## trigonal HfZrN$_{2}$ (#164), P-3m1-ordered, unlike-pair fraction 12%
WC results
remark: doubtful: it includes the strain energy of another functional's geometry
total energy with respect to the P3m1-ordered phase: 1.146 meV/atom

## Li2PtC2 (P-3m1), -0.5% uniaxial strain along [11-20]
r²SCAN results
mean atomic volume: 13.3 Å^3/atom

## tetragonal Pb$_{2}$SnTiO$_{6}$ (#123)
GGA-PBE results
formation energy: -1.79 eV per atom

## B3 ZnO, +3% biaxial strain parallel to (111)
r²SCAN results
mean atomic volume: 12.2 Å^3/atom
observed: unstrained ZnO (P63mc): volume = 11.90 Å³/atom (298 K, diffraction)

## orthorhombic TiVO$_{4}$ (#65)
GGA-PBEsol results
calculated E$_{g}$: 0.00 eV

## trigonal Mg$_{2}$GeO$_{4}$ (#164), -0.5% biaxial strain parallel to (0001)
GGA-PBE results
ΔE vs. the undeformed cell: 0.497 meV/atom
average in-plane stress (tensile positive): -1.085 GPa

## fluorite CdF2 (Fm-3m)
PBEsol+D3(BJ) results
formation energy: -2.25 eV per atom
observed: formation enthalpy = -700 kJ/mol, or -2.42 eV/atom (298 K, thermochemical tables)

## Cd2ZnTe3 (Cm), -1% uniaxial strain along [001]
Stillinger-Weber (force field) results
ΔE vs. the undeformed cell: 0.554 meV/atom
longitudinal stress in uniaxial tension (+) or compression (−): -0.547 GPa